We ran DFT (PBEsol) on FeCl2 [C2/m] (+1% uniaxial strain along [010]) (remark: not the ground state) and found that its magnetic moment per atom is 0.00 μB/atom. In the lab, unstrained FeCl2 (R-3m) shows a saturation moment per atom of 1.467 μB (single crystal, in a saturating field, 4.2 K, saturation magnetisation above the metamagnetic transition).
We ran DFT (PBEsol) on RuCo3 [R-3m] and found that its volume is 11.2 Å^3/atom.